Within PBE, ordered Zr0.5Ti0.5O2 (Pmmn) is found to have a cell volume per atom of 10.9 Å3/atom. Within revPBE, AgAu2Pt (F-43m) is found to have a density of electronic states g(E) within roughly 0.2 eV on either side of the Fermi level of 0.320 states/eV per atom and an avg. Fermi velocity vF of 9.158 10⁵ m/s. Within PBEsol, ordered Mg0.75Cd0.25 (Pm-3m) (uniaxial strain ε = +1.6% along [001]) is found to have a ρ of 3.589 g cm⁻³, an avg. NN distance rNN of 3.096 Å, a shortest Mg–X distance (X in the first shell) of 3.096 Å, a largest Mg–ligand distance in the first coordination shell of 3.130 Å and a mean transverse normal strain of -0.574 %. Within HSE06@PBE, α-LiIO3 is found to have a calculated band gap of 4.62 eV. Experiment gives it a band gap of 4.43 eV (experimental indirect gap at room temperature). 2H-BaMnO3 (P63/mmc) ((0001)-plane biaxial strain: +0.75%) was studied in PBEsol, where its total magnetic moment per atom equals 0.60 μ_B/atom. Within r2SCAN, SnTe2 (P63mc) (remark: doubtful) is found to have a density of electronic states g(E) within roughly 0.2 eV on either side of the Fermi level of 0.320 states/eV per atom. wurtzite GaN (P63mc) ((10-10)-plane biaxial strain: +2.4%) was studied in GFN1-xTB (tight binding), where its lowest ω_opt(Γ) (< 0 if imaginary) equals 98.44 cm^-1. In3GaAl2N6 (P3m1) ((11-20)-plane biaxial strain: +2.4%) was studied in HSE06@PBE, where its calculated smallest direct gap equals 1.317 eV. Within rSCAN, ordered InTe0.5Se0.5 (R3m) (remark: doubtful: it includes the strain energy of another functional's geometry) is found to have an E_f of -0.55 eV/atom. Within PBEsol, ZrS2 (Pca21) is found to have a CBM effective mass of 0.82 m_0. ZnO (P42/mnm) ((001) plane strained biaxially by +1%, remaining dimensions unchanged) was studied in PBE, where its lowest ω_opt(Γ) (< 0 if imaginary) equals 63.86 cm^-1. Within PBEsol, Ni3Ag3Sn2 (P4mm) (at p = 2 GPa) is found to have an a of 3.996 Å, a c lattice constant of 7.517 Å, a ρ of 10.20 g cm⁻³, an avg. NN distance rNN of 2.636 Å, a shortest Ni–X distance (X in the first shell) of 2.534 Å and a largest Ni–ligand distance in the first coordination shell of 3.202 Å. In2GaAlO6 (Cm) was studied in PBE0@PBE, where its calculated smallest direct gap equals 3.897 eV. Co3Au3Sn2 (P-6m2) was studied in PET-OMat-S (machine-learned potential), where its E_f equals 0.18 eV/atom. Within PBE, TiVO4 (P21/m) ((100) plane strained biaxially by -4.5%, remaining dimensions unchanged) is found to have a highest spin magnetic moment among all atomic sites of 0.933 μB, an energy difference ΔE with respect to the unstrained lattice of 32.77 meV per atom and an average in-plane stress (σxx + σyy)/2 (tensile > 0) of -6.633 GPa. Ge2BiSbSe5 (R3m) ((0001)-plane biaxial strain: +1%) was studied in rev-vdW-DF2, where its a equals 4.054 Å, its c lattice constant equals 50.33 Å, its ρ equals 6.056 g cm⁻³, its avg. NN distance rNN equals 2.778 Å, its shortest Sb–X distance (X in the first shell) equals 2.838 Å and its largest Sb–ligand distance in the first coordination shell equals 2.972 Å.